Calculated properties

[HSE06] Al4 Cu1 Mo1 (I4/mmm, #139), neutral Mo vacancy (V_Mo), 24-atom host supercell: density of states within about 0.4 eV of the Fermi level = 0.280 states/eV per atom
[HSE06] Al5 Co1 (I4/mcm, #140), neutral Al vacancy (V_Al) (2-fold site), 24-atom host supercell: density of states within about 0.4 eV of the Fermi level = 0.314 states/eV per atom
[WC] Mo1 Ru5 Ta2 W2 (P2/m, #10): density of states within about 0.4 eV of the Fermi level = 0.672 states/eV per atom
[BEEF-vdW] Ti3CN2 (P4/nmm): density of states within about 0.4 eV of the Fermi level = 0.361 states/eV per atom
[HSE06] Au4 Pt1 (I4/m, #87), neutral Au-on-Pt antisite defect (Au_Pt), 30-atom host supercell: density of states within about 0.4 eV of the Fermi level = 0.254 states/eV per atom
[PBEsol] Cu2 O3 Sr1 (Pmmn, #59), substitutional As impurity at the O site (As_O) (6-fold site), 1/24 substitution: density of states within about 0.4 eV of the Fermi level = 0.307 states/eV per atom
[HSE06] Au1 Pd7 (Fm-3m, #225), substitutional Pt impurity at the Pd site (Pt_Pd) (next to 2 Au and 10 Pd), 1/28 substitution: density of states within about 0.4 eV of the Fermi level = 1.131 states/eV per atom
[PBEsol] Ba1 Ca1 Ga2 Pt2 (P-3m1, #164), substitutional Mg impurity at the Ca site (Mg_Ca), 1/4 substitution: density of states within about 0.4 eV of the Fermi level = 0.580 states/eV per atom
[HISS] Al1 In3 Pd4 (P4/mmm, #123) (remark: doubtful): density of states within about 0.4 eV of the Fermi level = 0.219 states/eV per atom
[HSE06] Al1 La1 Zn1 (Pnma, #62), neutral Al vacancy (V_Al), 24-atom host supercell: density of states within about 0.4 eV of the Fermi level = 0.475 states/eV per atom
[BLYP] Sc5O2 (P-1): density of states within about 0.4 eV of the Fermi level = 1.097 states/eV per atom
[r2SCAN] Pd1 Te4 Zr1 (P-3m1, #164): density of states within about 0.4 eV of the Fermi level = 0.376 states/eV per atom
[LDA] In4Ga3Te6Se (P-1), neutral Te-on-Ga antisite (site 1 of 2), 28-atom cell: density of states within about 0.4 eV of the Fermi level = 0.437 states/eV per atom
[r2SCAN] Bi1 La1 Sb3 Y3 (Immm, #71) (remark: doubtful: the average over energy may be far from the value at the Fermi level itself, and can even change the other way): density of states within about 0.4 eV of the Fermi level = 0.122 states/eV per atom
[SOGGA] Ta3MoAs3P (Cm), neutral Ta vacancy (site 1 of 3), 24-atom cell: density of states within about 0.4 eV of the Fermi level = 0.362 states/eV per atom
[r2SCAN+D3(BJ)-ATM] Ti3Sn (Pm-3m), Cd substituting for Sn, 1 in 8: density of states within about 0.4 eV of the Fermi level = 1.312 states/eV per atom
[r2SCAN] NbVB2 (I41md): density of states within about 0.4 eV of the Fermi level = 0.312 states/eV per atom, energy of mixing from VB and NbB in the I41/amd structure = 51.91 meV/atom
[HSE06] Ca1 Ir4 Si4 Zr1 (P4/mmm, #123): density of states within about 0.4 eV of the Fermi level = 0.229 states/eV per atom
[PBEsol] Nb2VAu (P4/mmm): density of states within about 0.4 eV of the Fermi level = 0.948 states/eV per atom, shear modulus (Hill average) = 39.75 GPa, Young's modulus (Hill average) = 111.6 GPa, elastic constant C11 = 264.0 GPa, elastic constant C12 = 150.3 GPa, elastic constant C13 = 172.5 GPa
[N12] ScPd5Si (P4/mmm): density of states within about 0.4 eV of the Fermi level = 0.207 states/eV per atom
[r2SCAN+rVV10] MnGa2SbO8 (Cmmm), neutral Ga vacancy, 24-atom cell: density of states within about 0.4 eV of the Fermi level = 0.390 states/eV per atom, spin polarisation near the Fermi level = 86.66 %, net spin moment of the cell = 1 μB, largest spin moment on one atom = 2.087 μB
[OFR2] Heusler TiCo₂Al: density of states within about 0.4 eV of the Fermi level = 0.401 states/eV per atom, spin polarisation near the Fermi level = 84.88 %, largest spin moment on one atom = 0.664 μB; vs measured: ordered moment = 0.35 μB (for Co)
[r2SCAN] Al (P31m, #157), neutral vacancy (V_Al) (site 1 of 4), 54-atom host supercell: density of states within about 0.4 eV of the Fermi level = 0.423 states/eV per atom
[HSE06] Al4 Cu3 La2 Pt1 (C222, #21), substitutional Sn impurity at the Al site (Sn_Al) (site 2 of 3), 1/12 substitution: density of states within about 0.4 eV of the Fermi level = 0.502 states/eV per atom